Within LDA, Mn₂Co₄GeSb (R-3m) (-2% (0001) biaxial strain) is found to have an atomic volume of 11.5 Å^3/atom.

SnHfN₂ (Ima2) was studied in GLLB-SC, where its calculated minimum direct energy gap equals 2.723 eV.

wurtzite ZnTe (-1% strain applied along the [0001] axis) was studied in bond-order (force field), where its lowest optical phonon frequency at Γ (imaginary shown as negative) equals 60.21 cm⁻¹.

ordered InAs₀.₅Sb₀.₅ (P-4m2) (+3% (001) biaxial strain) was studied in PBEsol, where its atomic volume equals 32.1 Å^3/atom.

Within PBE+D3(BJ), ScSbSeTe₂ (R3m) (-3% biaxial strain parallel to (0001), zero out-of-plane strain) (remark: doubtful) is found to have a DOS within ~0.2 eV of E_F of 0.052 states/eV per atom.

Within SevenNet-l3i5 (machine-learned potential), tetragonal BaTiO₃ (+1.6% strain applied along the [001] axis) is found to have an atomic volume of 13.6 Å^3/atom. In experiments on unstrained BaTiO3 (P4mm), the volume is 12.86 Å³/atom (diffraction).

orthorhombic tridymite (SiO2) (C2221) (+2% biaxial strain in the (001) plane) was studied in PET-OMAD-S (machine-learned potential), where its atomic volume equals 16.0 Å^3/atom. In experiments on unstrained SiO2 (C2221), the volume is 15.08 Å³/atom (diffraction).

Within GW (G0W0@PBE), VSbO₅ (Amm2) is found to have a calculated minimum direct energy gap of 2.093 eV.

Within SevenNet-0 (machine-learned potential), NbC (Fm-3m) (in the VC lattice) is found to have a bulk modulus B of 615 GPa. Experiment gives unstrained NbC (NaCl type, Fm-3m) a bulk modulus of 311 GPa.

Within PBEsol, Ta₂TiVC₄ (P2/m) (+3% (001) biaxial strain) is found to have a DOS within ~0.2 eV of E_F of 0.419 states/eV per atom, a ΔE vs. the undeformed cell of 34.03 meV atom⁻¹ and a mean biaxial stress (tension positive) of 17.34 GPa.

ScGaP₂ (P3m1) was studied in HSE06, where its calculated minimum direct energy gap equals 2.268 eV.

Within PBE+D3(BJ), LiBiO₂ (P4mm) (+1.5% (100) biaxial strain) (remark: without LO-TO splitting) is found to have an ω_max(Γ) of 503 cm⁻¹.

Within LDA, CsPbBr₂Cl (P4/mmm) (+1% (110) biaxial strain) is found to have a lowest optical phonon frequency at Γ (imaginary shown as negative) of -40.72 cm⁻¹.

Ga₂Sb₃N₄As (Imm2) (in the Ga₂Al₃N₄As lattice) was studied in PBEsol, where its calculated VBM–CBM gap equals 0.00 eV.

Within PBEsol, Nb4Ge3C (P-43m) is found to have an atomic volume of 20.8 Å^3/atom.

CuSe (P6₃mc) was studied in revTPSS, where its ΔE_f equals 0.02 eV per atom. In experiments on CuSe (P63/mmc), the formation enthalpy is -39.6 kJ/mol (at 298 K, by calorimetry).

Within GFN1-xTB (tight binding), anatase TiO2 (I41/amd) is found to have a modulus of rigidity (Hill average) of 41.17 GPa, an aggregate Young's modulus Y (VRH) of 111.4 GPa, a relative energy E_rel (reference: P3121 structure) of -49.98 meV atom⁻¹, an isotropic Poisson ratio (VRH) of 0.353 and a polycrystalline longitudinal sound velocity of 6.454 km s⁻¹. Experiment gives TiO2 (phase not stated) a Young's modulus of 282 GPa and a longitudinal speed of sound of 9.26 km/s (298 K). Experiment gives TiO2 (rutile, P42/mnm) a shear modulus of 112.44 GPa (single crystal, 298 K, Hill average from single-crystal constants, ultrasonic pulse) and a Poisson's ratio of 0.29.

A freestanding sheet of HfSeTe was studied in LDA, where its DOS within ~0.2 eV of E_F equals 0.201 states/eV per atom.

Within LDA, C15 NaAu₂ (-1.5% biaxial strain parallel to (001), zero out-of-plane strain) is found to have a total DOS at the Fermi energy of 0.218 states/eV per atom, a ΔE vs. the undeformed cell of 6.382 meV atom⁻¹ and a mean biaxial stress (tension positive) of -3.557 GPa.

PtBi (Pm-3m) was studied in PBEsol, where its S-wave velocity of the polycrystalline material equals 1.162 km s⁻¹ and its Debye characteristic temperature from elastic data equals 142.7 K. Experimentally, PtBi (P63/mmc) has a Debye temperature of 158 K (from the low-temperature heat capacity, on a single crystal).

ordered Mg₀.₂₅Zn₀.₇₅S (Pm) was studied in LAK (remark: doubtful: it includes the strain energy of another functional's geometry), where its ΔE_f equals -1.25 eV per atom.

Within HSE06@PBE, a freestanding sheet of InS is found to have a conduction band minimum below the vacuum level of 4.40 eV.

Ag₂TaNbO₆ (Amm2) was studied in revPBE, where its calculated VBM–CBM gap equals 1.78 eV.

Within PBE, IrPtGeSi (Pm) (+1.2% biaxial strain in the (001) plane) is found to have an atomic volume of 15.8 Å^3/atom.